Computed values

r2SCAN run on Mo4Ag (space group P-1) finished: length of lattice vector a = 3.197 Å, lattice parameter b = 5.244 Å, lattice constant c = 5.247 Å, ρ = 10.22 g/cm^3, mean NN distance = 2.705 Å, mean bond length at the Ag site for 14-fold coordination = 2.953 Å
r2SCAN run on SrZrO3 (space group Pnma), +1% biaxial strain in the (001) plane finished: length of lattice vector a = 5.898 Å, lattice parameter b = 8.291 Å, lattice constant c = 5.748 Å, ρ = 5.361 g/cm^3, mean NN distance = 2.191 Å, minimum distance from O to its nearest neighbors = 2.102 Å; vs experimental value: SrZrO3 (Pnma): a = 5.811, b = 8.196, c = 5.791 Å (diffraction, on the paper's own axes); unstrained SrZrO3 (perovskite, Pnma): density 5.458 g/cm³ (from unit-cell volume)